Calculated properties

A (100) thin film of AgKF₅ (about 13 Å thick (on the ordered crystal's own axes), with Cl for the outermost F) was studied in HSE06, where its calculated energy gap equals 0.00 eV.
Within r²SCAN, La5In3 (I4/mcm) is found to have a density of states within about 0.4 eV of the Fermi energy of 1.016 states/eV per atom.
Within MS-PBEl, the tetragonal Pd₂ThGe₂(100) surface (I4/mmm) (4.3 Å film) is found to have a work function Φ of 4.28 eV.
α-PbO2-type GeO₂ was studied in HSE06, where its cell parameter a equals 4.307 Å, its unit cell dimension b equals 5.316 Å and its cell parameter along the c axis equals 4.761 Å.
A neutral In-site vacancy (VIn) (site 1 of 7) in triclinic In₇N₆As (P1) (28-atom cell, from the pure elements) was studied in PBEsol, where its defect formation enthalpy ΔHf equals 1.32 eV.
orthorhombic SnLi₂S₃ (Cmc2₁) was studied in PBEsol, where its volume equals 21.9 A^3/atom. As measured, SnLi2S3 (C2/c) has a volume of 18.06 Å³/atom (296 K, diffraction).
Cl substituting for S (ClS) in orthorhombic BSF (Amm2) (1 in 8) was studied in LDA (remark: doubtful), where its total magnetic moment per cell equals 0.494 μ_B and its largest local spin magnetic moment μ_spin equals 0.142 μ_B.
the orthorhombic Au₃Sb₂(010) surface (Ibam) (11.3 Å film) was studied in PBEsol, where its density of states within about 0.2 eV of the Fermi energy equals 0.430 states/eV per atom.